DFT results

orthorhombic Ag4Sn (Ccce, No. 68)
functional: MACE-MPA-0 (machine-learned potential)
mean atomic volume: 21.2 Å^3/atom

orthorhombic Ba3ZrTi2O9 (Amm2, No. 38)
functional: r²SCAN
a: 4.081 angstrom
b-axis lattice constant: 5.746 angstrom
unit-cell edge length c: 17.25 angstrom
ρ_calc: 6.101 g/cm^3
mean NN distance: 2.142 angstrom
shortest Ti nearest-neighbour distance: 1.898 angstrom

orthorhombic W2MoSi6 (C222, No. 21), +2.4% (100) biaxial strain
functional: revPBE
mean atomic volume: 14.3 Å^3/atom

β-Li3PO4 (Pmn2_1, No. 31), ε_biax = +1.5% in the (100) plane, all other strains zero
functional: GGA-PBE
calculated minimum direct energy gap: 5.816 eV
measured: unstrained Li3PO4 (Pnma): optical gap = 8.37 eV (single crystal, 78 K, optical absorption edge at K = 100 cm-1)